Simulation summary

rVV10 gives HfTiSnS6 [R3, no. 146] a unit cell dimension a of 6.293 angstrom, a cell parameter along the c axis of 17.51 angstrom, a mass per unit volume of 4.459 g/cm^3, a mean nearest-neighbour distance of 2.493 angstrom and an average layer-to-layer distance of 5.837 angstrom.
r²SCAN gives beta-TiCu4 a unit cell dimension a of 4.475 angstrom, a b-axis length of 4.299 angstrom, a cell parameter along the c axis of 12.82 angstrom, a mass per unit volume of 8.134 g/cm^3, a mean nearest-neighbour distance of 2.517 angstrom and a smallest interatomic separation of 2.476 angstrom. Measurements on it find a = 4.53, b = 4.342, c = 12.93 Å (electron diffraction, on the paper's own axes).
r²SCAN gives an Au-on-Pt substitution (next to 4 Pd and 8 Pt) in MoPt6Pd [P4/mmm, no. 123] (1 in 24) a unit cell dimension a of 3.936 angstrom, a cell parameter along the c axis of 7.872 angstrom, a ⟨d⟩ from the doped site to its 12 NNs of 2.829 angstrom and a ΔV_atom/V_atom of 0.483 %.
r²SCAN gives Ag14SnGe [Amm2, no. 38] a unit cell dimension a of 9.476 angstrom, a b-axis length of 5.964 angstrom and a cell parameter along the c axis of 10.07 angstrom.
r²SCAN predicts that YIr6Ge3Si [P-6m2, no. 187] has a unit cell dimension a of 7.116 angstrom and a cell parameter along the c axis of 3.853 angstrom.
r²SCAN+D3(BJ) gives a vanadium-on-Ta substitution (site 1 of 3) in TaSe2 [P-6m2, no. 187] (1 in 12) (remark: doubtful: the cells may be in different spin or electronic states, so their differences needn't come from the stated change) a unit cell dimension a of 3.450 angstrom, a cell parameter along the c axis of 25.78 angstrom and a ΔV_atom/V_atom of 0.645 %.
r²SCAN+rVV10 predicts that a Co-on-Bi substitution in rhombohedral Bi2Se3 [R-3m, no. 166] (1 in 14) has a unit cell dimension a of 4.101 angstrom, a cell parameter along the c axis of 29.20 angstrom, a ⟨d⟩ from the doped site to its 6 NNs of 2.489 angstrom and a ΔV_atom/V_atom of -2.689 %.
HSE06 gives Re substituting for Ta in TaNbO5 [Cc] (1 in 4) a unit cell dimension a of 8.260 angstrom, a b-axis length of 6.434 angstrom, a cell parameter along the c axis of 7.637 angstrom, a ⟨d⟩ from the doped site to its 6 NNs of 1.944 angstrom and a ΔV_atom/V_atom of -1.503 %.
GGA-PBEsol gives UPd2S4 [C2/c] a unit cell dimension a of 9.360 angstrom, a b-axis length of 11.74 angstrom and a cell parameter along the c axis of 6.621 angstrom.
GGA-PBEsol predicts that a Mo-on-Hf substitution in Hf2Fe3Al [P6_3/mmc, no. 194] (1 in 12) has a unit cell dimension a of 4.926 angstrom, a cell parameter along the c axis of 7.957 angstrom, a ⟨d⟩ from the doped site to its 16 NNs of 2.880 angstrom and a ΔV_atom/V_atom of -0.938 %.
r²SCAN gives an In-on-Ta substitution in Ba2LaTaO6 [C2/m, no. 12] (1 in 4) a unit cell dimension a of 10.58 angstrom, a b-axis length of 6.110 angstrom, a cell parameter along the c axis of 6.185 angstrom, a ⟨d⟩ from the doped site to its 6 NNs of 2.133 angstrom and a ΔV_atom/V_atom of 0.955 %.
r²SCAN predicts that an I-on-Se substitution in Cd3SeTe2 [Cc, no. 9] (1 in 6) has a unit cell dimension a of 7.939 angstrom, a b-axis length of 13.74 angstrom, a cell parameter along the c axis of 7.925 angstrom, a ⟨d⟩ from the doped site to its 4 NNs of 3.079 angstrom and a ΔV_atom/V_atom of 2.992 %.
r²SCAN gives Li2MgZnN2 [R3m, no. 160] a unit cell dimension a of 3.475 angstrom and a cell parameter along the c axis of 16.99 angstrom.
r²SCAN predicts that an As-on-Bi substitution in Mg2Au3Bi [P4/mmm, no. 123] (1 in 4) has a unit cell dimension a of 3.275 angstrom, a cell parameter along the c axis of 10.80 angstrom, a ⟨d⟩ from the doped site to its 14 NNs of 3.273 angstrom and a ΔV_atom/V_atom of -2.333 %.
r²SCAN predicts that a Sn-on-In substitution in Zn2In3AlO8 [R-3m, no. 166] (1 in 6) has a unit cell dimension a of 6.242 angstrom, a cell parameter along the c axis of 14.98 angstrom, a ⟨d⟩ from the doped site to its 6 NNs of 2.094 angstrom and a ΔV_atom/V_atom of 1.186 %.
r²SCAN gives In5Ga3As3Sb5 [Cm, no. 8] a unit cell dimension a of 28.97 angstrom, a b-axis length of 4.402 angstrom and a cell parameter along the c axis of 7.632 angstrom.
r²SCAN predicts that Y2S2Te [Immm, no. 71] has a unit cell dimension a of 4.195 angstrom, a b-axis length of 5.354 angstrom, a cell parameter along the c axis of 13.47 angstrom, a mass per unit volume of 4.055 g/cm^3, a mean nearest-neighbour distance of 2.793 angstrom and an average bond length from Y to its 6 closest atoms of 2.843 angstrom.
GGA-PBEsol gives a Mn-on-Ni substitution (next to 12 Ni) in Pd3Ni5 [R-3m, no. 166] (20% Mn) a unit cell dimension a of 2.637 angstrom, a cell parameter along the c axis of 49.49 angstrom, a ⟨d⟩ from the doped site to its 12 NNs of 2.540 angstrom and a ΔV_atom/V_atom of 1.959 %.
r²SCAN predicts that SrPt3P [Pm, no. 6] has a unit cell dimension a of 4.145 angstrom, a b-axis length of 4.145 angstrom and a cell parameter along the c axis of 5.353 angstrom.
r²SCAN predicts that Mg2CdHgSe4 [P1, no. 1] has a unit cell dimension a of 4.293 angstrom, a b-axis length of 7.380 angstrom and a cell parameter along the c axis of 7.416 angstrom.
r²SCAN gives K2Sn2S5 [C2/c] a unit cell dimension a of 11.13 angstrom, a b-axis length of 7.835 angstrom and a cell parameter along the c axis of 11.68 angstrom.
r²SCAN gives In8Al [I4/mmm, no. 139] a unit cell dimension a of 10.15 angstrom, a cell parameter along the c axis of 4.411 angstrom, a mass per unit volume of 6.904 g/cm^3, a mean nearest-neighbour distance of 3.207 angstrom and a smallest interatomic separation of 3.189 angstrom.
r²SCAN gives an In-on-Sn substitution (next to 1 Ag and 5 Sb) in AgSn5Sb4 [Fmmm, no. 69] (1 in 15) a unit cell dimension a of 6.052 angstrom, a b-axis length of 6.077 angstrom, a cell parameter along the c axis of 30.44 angstrom, a ⟨d⟩ from the doped site to its 6 NNs of 3.036 angstrom and a ΔV_atom/V_atom of -0.066 %.
r²SCAN gives Zn5SeTe4 [Cm, no. 8] a unit cell dimension a of 14.12 angstrom, a b-axis length of 4.267 angstrom, a cell parameter along the c axis of 10.43 angstrom, a mass per unit volume of 5.571 g/cm^3, a mean nearest-neighbour distance of 2.573 angstrom and a ∠(a, c) of the conventional cell of 119.6 deg.